Compound  Space group  Case  Method  Calculated lowest direct band-gap energy E_dir [eV]  experiment
AgAu3Ga4O8  R-3m, rhombohedral  at the lattice parameters of AgAu3In4O8  r²SCAN  0.146  -
2H-indium arsenide  -  -  HSE06  0.192  InAs (wurtzite, P63mc): band gap 0.48 eV (nanostructure, 10 K, polarized photocurrent spectroscopy)